First-principles data

Calculations on Ag₂GaAlS₄ (space group Fmm2, orthorhombic) with DFT-PBEsol yield a V/N of 20.8 Å³/atom.
With DFT-PBE, we obtain for Ge3Si (space group C2/m) (remark: doubtful: it includes the strain energy of another functional's geometry) a formation enthalpy of 0.04 eV/atom.
With SCAN, we obtain for MgCuSn (space group F-43m, cubic) a V/N of 19.3 Å³/atom. When it is measured, the volume is 20.09 Å³/atom (diffraction).
With DFT (LDA), we obtain for SrTiO3 (space group Amm2) (-3% uniaxial strain along [001]) a calculated lowest direct bandgap of 1.964 eV. Experimentally, unstrained SrTiO3 (cubic perovskite, Pm-3m) has a smallest direct gap of 3.75 eV (Γ-Γ).
Calculations on TaTiSi4 (space group F222) with PET-OMat-S (machine-learned potential) yield a V/N of 14.4 Å³/atom.
With CHGNet 0.3.0+D3(BJ) (machine-learned potential), we obtain for Sr₂TiSnO₆ (space group I4/m, tetragonal) (+0.8% uniaxial strain along [001]) a V/N of 12.7 Å³/atom.
With DFT-PBE, we obtain for GeBi₂S₂Te₂ (space group I-4m2, tetragonal) (at 6 GPa) a calculated band gap of 0.00 eV.
Calculations on ordered CdSe₀.₅Te₀.₅ (space group Cm, monoclinic) (+2% biaxial strain in the (001) plane) with DFT-PBEsol yield a longest center-to-vertex distance in the Te coordination polyhedron of 2.853 Å and a relative change in the (001) interplanar spacing of -1.681 %.